Simulation summary

compound & symmetry & case & functional & remark & result & experimental value \\
\hline
Cd$_5$ZnHg$_6$Se$_4$Te$_8$ & #42 & - & PET-OMAD-S+D3(BJ) (machine-learned potential) & - & heat of formation -0.21 eV per atom & - \\
ordered LiMg$_{0.5}$Cd$_{0.5}$As & #115 & - & MACE-MPA-0+D3(BJ) (machine-learned potential) & - & frequency of the lowest Γ-point optical mode (negative values denote imaginary frequencies) 74.56 cm-1 & - \\
Ba2LaIrO6 & C2/m & -1% biaxial strain in the (001) plane & PBEsol & - & D(E) averaged from about 0.2 eV below to about 0.2 eV above E$_F$ 0.350 states/eV per atom; DOS spin polarization near E$_F$ -90.62 %; maximum spin magnetic moment on a single atom 0.837 μ_B; E(ε) − E(0) 1.444 meV atom⁻¹; mean biaxial stress (tension positive) -1.409 GPa & - \\
ordered In$_{0.25}$Ga$_{0.5}$Al$_{0.25}$P & #82 & - & r2SCAN & - & volume per atom 21.5 A^3/atom & - \\
PdPtBa$_2$Si$_4$ & #38 & - & PBEsol & - & heat of formation -0.71 eV per atom & - \\
AuNa$_3$Te$_2$ & #214 & - & PBEsol & - & CBM effective mass 0.25 m_e & - \\
MgLa$_4$Sr & #123 & - & PBEsol & - & frequency of the lowest Γ-point optical mode (negative values denote imaginary frequencies) 39.31 cm-1 & - \\
MgTl2CdF6 & P4/mmm & at 6 GPa & HSE06 & - & lattice constant a 4.211 Å; c-axis lattice parameter 8.310 Å; mass density 7.432 g/cc; mean nearest-neighbour distance 2.202 Å; minimum first-shell distance around F 1.899 Å; longest F bond length in the first coordination shell 2.105 Å & - \\
zirconium digermanide (ZrGe$_2$) & #180 & - & PBEsol & - & elastic stiffness coefficient c$_{33}$ 324.9 GPa; elastic stiffness coefficient c$_{44}$ 69.22 GPa; polycrystalline Poisson's ratio ν (Hill average) 0.211; longitudinal sound velocity v$_l$ (polycrystalline) 5.754 km/s; transverse wave speed c$_T$ in a polycrystalline solid 3.481 km/s; Debye temperature from elastic constants 440.3 K & - \\
InTlK$_2$Sb$_2$ & #8 & fixed K$_2$AlInSb$_2$ cell & LAK & - & computed minimum direct energy gap 0.688 eV & - \\
Sn$_2$Te & #194 & - & HSE06 & - & compression modulus 46 GPa & - \\
fcc argon & #225 & 8 GPa & HSE06+D3 & - & lattice constant a 4.559 Å; mass density 2.800 g/cc; mean nearest-neighbour distance 3.224 Å; minimum first-shell distance around Ar 3.224 Å; longest Ar bond length in the first coordination shell 3.224 Å; volume change -44.45 % & Ar (fcc, Fm-3m) at ambient pressure: a = 5.368 Å (50 K); Ar (solid, Fm-3m) at ambient pressure: density = 1.8 g/cm³ (solid argon) \\
BiSnCu & #166 & 3 GPa & r2SCAN & - & volume change -4.522 % & - \\
ordered Mg$_{0.5}$Zn$_{0.5}$Te$_{0.25}$S$_{0.75}$ & #8 & - & PBEsol & - & computed E$_g$ 1.53 eV & - \\
RhSi2 & Fm-3m & on the lattice of RhGe2 & HSEsol & - & D(E) averaged from about 0.2 eV below to about 0.2 eV above E$_F$ 0.293 states/eV per atom; mean carrier speed at the Fermi energy 9.749 10⁵ m/s & - \\
AlCr$_3$N$_2$ & #194 & - & SevenNet-l3i5 (machine-learned potential) & without LO-TO splitting & ω$_{max}$(Γ) 504 cm-1 & - \\
Bi$_2$SiN$_2$O$_2$ & #164 & - & SCAN & - & volume per atom 16.8 A^3/atom & - \\
ordered SnSe$_{0.5}$Te$_{0.5}$ & - & two-dimensional structure, biaxial strain ε$_∥$ = +2% & LDA & - & ionization potential 4.79 eV & - \\
VHfCN & R3m & -0.75% uniaxial strain along [1-100] & r2SCAN & - & lattice constant a 3.080 Å; c-axis lattice parameter 15.06 Å; mass density 10.23 g/cc; mean nearest-neighbour distance 2.142 Å; minimum first-shell distance around V 2.094 Å; longest V bond length in the first coordination shell 2.178 Å & - \\
CuMgO6Zn4 & P3 & - & SevenNet-l3i5 (machine-learned potential) & - & compression modulus 118 GPa & - \\
V$_3$Se$_2$Te$_4$ & #156 & fixed Mo$_3$Se$_2$Te$_4$ cell & LDA & doubtful: the smearing may have much effect on the result & magnetic moment per atom 0.13 μB per atom & - \\
alpha-germanium selenide & #62 & uniaxially strained by +1.5% along [010] & DD-RSH-CAM & - & computed minimum direct energy gap 1.397 eV & unstrained GeSe (Pnma): smallest direct gap = 1.15 eV (single crystal, room-temperature absorption) \\
MgHg2SSe2 & P3m1 & - & HSE06 & - & computed E$_g$ 0.00 eV & - \\
ordered Ti$_2$Sn$_{0.5}$Si$_{0.5}$C & #187 & +1% strain along the [11-20] axis, no transverse cell relaxation & r2SCAN & - & D(E) averaged from about 0.2 eV below to about 0.2 eV above E$_F$ 0.397 states/eV per atom; E(ε) − E(0) 1.232 meV atom⁻¹; axial stress under uniaxial loading (tensile positive) 2.875 GPa & - \\
La2Ni4CuSi3 & P-4m2 & - & vdW-DF3-opt2 & - & D(E) averaged from about 0.2 eV below to about 0.2 eV above E$_F$ 0.705 states/eV per atom & - \\
Zn2STe & I-42d & - & r2SCAN & - & CBM effective mass 0.14 m_e & - \\
C$_6$H$_8$O$_2$ & #15 & - & B3LYP & - & computed minimum direct energy gap 4.034 eV & - \\
carbon diselenide (CSe$_2$) & #64 & 1 GPa & rVV10 & - & relative enthalpy ΔH vs. the R-3c polymorph -15.82 meV atom⁻¹ & - \\
ordered NbMo$_{0.5}$W$_{0.5}$Se$_4$ & #6 & - & r2SCAN+D3(BJ) & - & lattice constant a 5.863 Å; b lattice parameter 3.383 Å; c-axis lattice parameter 12.94 Å; mass density 7.184 g/cc; mean nearest-neighbour distance 2.557 Å; lattice parameter β (conventional cell) 98.66 ° & - \\
Ga$_4$Zr$_3$ & #71 & (001)-plane biaxial strain: -1% & r2SCAN & - & computed E$_g$ 0.00 eV & - \\
NbAlLu$_2$O$_7$ & #8 & - & vdW-DF-cx & - & volume per atom 14.1 A^3/atom & - \\
aluminum diboride (AlB$_2$) & #191 & uniaxially strained by +1% along [1-100] & LDA & - & volume per atom 8.4 A^3/atom & - \\